Simulation summary

Within r²SCAN, MoReB4 [P-6m2] is found to have a ΔEf of -0.40 eV/atom.

AcHO [R-3m] was studied in r²SCAN, where its atomic volume equals 17.7 Å³ per atom.

Within HSE06, on the structure from r2SCAN+U, of the electrons alone, at long wavelengths, TiV2O6 [C2/m] is found to have a birefringence magnitude of 0.116 and a RI of 2.311.

the (11-22) As2BaO6 surface [P-31m] was studied in r²SCAN, where its specific surface energy equals 0.62 J m⁻².

Within r2SCAN+U, ferric oxide [C2/c] is found to have a ΔEf of -1.66 eV/atom. Experiment gives Fe2O3 (hematite, R-3c) a formation enthalpy of -196.5 kcal/mol (298 K).

Within r²SCAN, the (21-30) Li2Sb3Ti3 surface [P63/mcm] is found to have a specific surface energy of 0.66 J m⁻².

AlSb [P63mc] was studied in HSE06, where its calculated energy gap equals 1.72 eV. Experiment gives AlSb (sphalerite, F-43m) a band gap of 1.6 eV (298 K).

Within r²SCAN, AlSiAsO5 [C2/c] is found to have a ΔEf of -2.54 eV/atom.

MgO3V [Cmcm] was studied in r2SCAN+U, where its phonon mean free path at 50% cumulative lattice thermal conductivity at 600 K (BTE, r2SCAN+U) equals 18.7 nm and its relative weight of four-phonon processes in the scattering of heat-conducting phonons at 600 K (r2SCAN+U Boltzmann transport) equals 31.8 %.

Al3N7OP2Si [Pm] was studied in DD-r2SCANH, where its minimum direct energy gap less the fundamental gap with the dielectric-dependent hybrid DD-r²SCANH equals 0.02 eV.

Within HSE06, CuTeSeBr [P21/c] is found to have a calculated direct gap Eg^dir of 1.88 eV.

Within r²SCAN, RuSi2 [P4/mmm] is found to have a ρ_calc of 6.10 g cm⁻³, a decomposition energy (negative if stable) of 157 meV/atom, a cohesive energy of 5.62 eV/atom and a Fermi-level density of states of 0.25 per eV per atom.

Within HSE06+D3, tungsten disulfide [P-62c] is found to have a calculated energy gap of 1.65 eV. Experiment gives WS2 (P63/mmc) a band gap of 1.38 eV.

F3RbSn [Pnma] was studied in r²SCAN, where its optical dielectric constant calculated with r2SCAN equals 2.69.

Within r²SCAN, the (10-17) KS2Zr surface [R-3m] is found to have a specific surface energy of 0.44 J m⁻².

Within r²SCAN, ScZr4C4O [R3m] is found to have an atomic volume of 12.8 Å³ per atom.